Q: What does spin-polarised PBEsol give for the Pt/Co3/Pt1/Cu2 stack under −2% strain?
A: The work function is 4.61 eV.

Task: estimate the r2SCAN result for tetragonal lead titanium oxide.
Answer: magnetic moment 0.0 μB/atom

Q: What does r2SCAN give for MgAl2S4 in Fd-3m?
A: The magnetic moment is 0.0 μB/atom.

Q: What does our DFT code (LDA) give for ZrN/1.8-nm HfO2/0.7-nm SiO2 with 1 cap-plane Zr, 3 oxygen-plane N and 4 contact-plane Hf atoms?
A: The threshold voltage is 0.00273 V, the effective work function is 4.21 eV and the work of separation is 8.07 J/m².

Q: What does r2SCAN give for the (1 1 1) face of cubic GaIr2Zr in No. 225?
A: The surface energy is 1.8 J/m2.

Task: estimate the VASP (PBEsol) result for tantalum-doped WS2 containing 5 mol% MoS2, with a dopant concentration of 10^20.6 cm⁻³, after growth in 10^−4 bar of hydrogen at 800 °C and anion share 0.7 followed by annealing at 675 °C (remark: hydrogen from H2 or its compound with the anion, whichever gives it the lower chemical potential).
Answer: log10 of the holes per cm³ 20.60, acceptor level 0.109 eV and supersaturation -0.147 eV

Q: What does r2SCAN give for orthorhombic K5N3O10 in No. 44?
A: The calculated band gap is 2.0 eV.

Q: What does r2SCAN give for GaN: GaN with 1 O added, and 1 Ga and 1 N removed, in charge state −1, structure 6738b8?
A: The energy from the start is -1.18 eV.

Task: estimate the learned potential, on a structure that it relaxed and DFT didn't result for the (1 0 1) face of monoclinic Mo2S4V in No. 12.
Answer: adsorption energy of H by a learned potential, on a structure that it relaxed and DFT didn't 0.17 eV, adsorption energy of S by a learned potential, on a structure that it relaxed and DFT didn't 0.20 eV and adsorption energy of H less that of S by a learned potential, on a structure that it relaxed and DFT didn't -0.03 eV

Task: estimate the r2SCAN result for orthorhombic CaMg2ScSi2 in No. 31.
Answer: density 2.52 g/cm³, energy above competing phases 94 meV/atom, cohesive energy 3.60 eV/atom and states at Fermi level 0.44 per eV per atom

Q: What does our DFT code (r2SCAN) give for SnS, doped with 10^19.25 cm⁻³ K, grown at 250 °C with anion share 1 (remark: an upper limit)?
A: The log10 of the compensating charge per cm³ is 12.

Task: estimate the PBE result for hexagonal BaGa6Y2 in No. 191.
Answer: formation energy -0.6 eV/atom

Task: estimate the r2SCAN+rVV10 result for monoclinic Cd3(OH)6·2H2O in No. 10.
Answer: density 4.08 g/cm³ and cohesive energy 3.52 eV/atom

Q: What does r2SCAN solubilities by mass action, with pair-diffusion equations give for 60 nm of Ge with 2×10¹⁹ cm⁻³ P on 1×10¹⁶ cm⁻³ Ga, after 27 s at 633 °C?
A: The active dopant at the surface is 1.93 10¹⁹ cm⁻³.

Q: What does VASP (PBEsol with hybrid band edges) give for P-doped ZnTe (10^19.22 cm⁻³) grown at 1000 °C with an anion share of 0?
A: The log10 of the holes per cm³ is 19.13, the log10 of the compensating charge per cm³ is 18.46 and the supersaturation is -0.147 eV.

Task: estimate the r2SCAN+D4 result for the (1 1 0) face of orthorhombic Cu3Se2TaTe2 in No. 35 (another cut) (remark: may be polar).
Answer: surface energy 0.7 J/m2

Task: estimate the r2SCAN result for PrAgAl3 in I4mm.
Answer: density 5.32 g/cm³, energy above competing phases -21 meV/atom and states at Fermi level 0.25 per eV per atom

Task: estimate the r2SCAN+D4 result for monoclinic BrCTh in No. 12.
Answer: density 7.54 g/cm³, energy above competing phases -82 meV/atom and states at Fermi level 0.39 per eV per atom

Task: estimate the PET-MAD, on structures that it relaxed and DFT didn't result for the (0 0 1) face of monoclinic tricadmium tellurate (remark: on (001), nearest to Cd and O).
Answer: barrier to splitting gaseous H2 by a learned potential, which relaxed the structures 0.04 eV, barrier to splitting adsorbed H2 by a learned potential, which relaxed the structures 0.23 eV, transition-state energy for splitting H2 by a learned potential, which relaxed the structures 0.04 eV and energy of H2's fragments side by side by a learned potential, which relaxed the structures -0.63 eV

Task: estimate the PBE result for tetragonal BaSb4Sc6 in No. 139.
Answer: formation energy -0.8 eV/atom

Q: What does VASP (PBE) give for P in Ge(001) under −1.5% strain exposed to Br at Δμ_Br = −0.05 eV?
A: The surface energy is 0.289 J/m², the clearing potential is -0.632 eV, the mean surface stress is -0.282 N/m, the distance to a phase boundary is 0.49 eV and the segregation energy is -0.539 eV.

Q: What does r2SCAN give for alpha-caesium chloride?
A: The density is 3.94 g/cm³, the energy above competing phases is -324 meV/atom and the cohesive energy is 3.24 eV/atom.
When it is measured, the density is 3.97 g/cm³ (288 to 298 K) and the cohesive energy is 3.27 eV per atom.

Task: estimate the r2SCAN result for cubic Al6O12PtSr4 in No. 217.
Answer: density 3.72 g/cm³, energy above competing phases 55 meV/atom and cohesive energy 6.05 eV/atom

Q: What does r2SCAN give for tetragonal Ac2O2Te in No. 139?
A: The magnetic moment is 0.0 μB/atom.

Task: estimate the r2SCAN result for tetragonal CoGe2SiTh in No. 107.
Answer: calculated band gap 0.0 eV

Q: What does VASP (PBEsol) give for as-grown cubic BN with 10^19.4 cm⁻³ Be doping (growth conditions: 1700 °C, anion share 1)?
A: The acceptor level is 0.174 eV.

Q: What does rev-vdW-DF2 give for tetragonal lithium metaborate in No. 122?
A: The volume is 7 Å³/atom.
In the lab, LiBO2 (P21/c) shows a volume of 9.26 Å³/atom (diffraction).

Task: estimate the HSE06 result for LuBi2O4I in P4/mmm.
Answer: calculated least direct gap 2.74 eV

Q: What does VASP (PBEsol) give for GeO2 with 5% SnO2, doped with 10^16 cm⁻³ Al, grown at 800 °C with anion share 1 and 10^0 bar of hydrogen, annealed at 800 °C (remark: hydrogen from H2 or its compound with the anion, whichever gives it the lower chemical potential)?
A: The Fermi level at 300 K is 0.217 eV, the acceptor level is 0.114 eV, the log10 of the solubility per cm³ is 20.53 and the supersaturation is -1.62 eV.

Q: What does r2SCAN give for the (110) surface of BiPtTe in P213?
A: The work function is 4.8 eV.

Q: What does our DFT code (r2SCAN) give for annealed B-doped Si (B content 10^20.4 cm⁻³, growth temperature 1200 °C, hydrogen pressure during growth 10^−4 bar, annealing temperature 600 °C)?
A: The log10 of the holes per cm³ is 20.40, the acceptor level is 0.0274 eV and the supersaturation is 0.135 eV.

Q: What does r2SCAN+D4 give for Ge2OS in P21?
A: The magnetic moment is 0.0 μB/atom.